Computed values

We ran GGA-PBEsol on orthorhombic LiInHf<sub>2</sub>O<sub>6</sub> in #25 (at 6 gigapascals) and found that its computed smallest direct gap is 2.438 eV. When hexagonal Sr<sub>3</sub>Mg<sub>3</sub>FeBi<sub>4</sub> in #186 is calculated with GGA-PBE, the largest spin moment on one atom is 2.640 μB. We ran GGA-PBEsol on monoclinic TaVH in #8 and found that its lattice constant a is 4.601 Å, its lattice constant b is 3.215 Å, its lattice constant c is 4.477 Å, its density is 11.68 g/cm³, its mean distance to the nearest neighbour is 1.827 Å and its β of the conventional cell is 90.20 °. When tetragonal NiO in #131 (uniaxial strain ∥ [100]: +1%) is calculated with GGA-PBE, the energy relative to the unstrained cell is 0.669 meV/atom and the uniaxial stress, positive in tension is 2.124 GPa. We ran GGA-PBEsol on trigonal InGa<sub>4</sub>BN<sub>6</sub> in #156 and found that its formation energy is -0.37 eV/atom. We ran GGA-PBE on orthorhombic CdZnSeS in #25 (-1% (001) biaxial strain) and found that its lowest optical phonon at the zone centre (negative if imaginary) is 60.02 cm⁻¹. When Cd3Bi2 in Pn-3m is calculated with GGA-PBEsol, the formation energy is 0.22 eV/atom. When ZrTa2Nb3N6 in Cm (+0.75% uniaxial strain along [001]) is calculated with GGA-PBEsol, the volume is 10.7 Å³/atom. We ran HSE06 hybrid DFT on NaTiSSe in Pmm2 and found that its net magnetic moment is 0.25 μB/atom. When rhombohedral Zn<sub>3</sub>TeO<sub>6</sub> in #146 (-1.2% (0001) biaxial strain) is calculated with GGA-PBEsol, the mean electron effective mass is 0.23 m_e. We ran r²SCAN+D3(BJ) on rhombohedral In<sub>4</sub>AlP<sub>2</sub>As<sub>3</sub> in #160 and found that its volume is 25.8 Å³/atom. We ran PBE+D3(BJ) on cubic Se in #221 (initialized in Pm-3m symmetry) and found that its bulk modulus is 79 GPa. In the lab, Se (P3121) shows a bulk modulus of 8.3 GPa (298 K). When monoclinic Cu<sub>2</sub>InAlO<sub>4</sub> in #12 (+0.5% (010) biaxial strain) is calculated with PET-OMat-S (machine-learned potential), the volume is 12.3 Å³/atom. We ran SevenNet-0 (machine-learned potential) on tetragonal CoCuAl<sub>2</sub> in #123 (uniaxial strain ∥ [100]: +0.75%) and found that its energy relative to the unstrained cell is 0.158 meV/atom and its uniaxial stress, positive in tension is 0.530 GPa. When monoclinic Zn<sub>2</sub>SSe in #8 is calculated with PET-OMat-S (machine-learned potential), the formation energy is -0.75 eV/atom. When cubic KNbO<sub>3</sub> is calculated with r2SCAN meta-GGA (remark: doubtful: it includes the strain energy of another functional's geometry), the formation energy is -2.68 eV/atom. Experiment gives KNbO3 (orthorhombic perovskite, Amm2) a formation enthalpy of -1336 kJ/mol, or -2.769 eV/atom (powder, 298 K, oxide melt solution calorimetry with thermochemical cycle).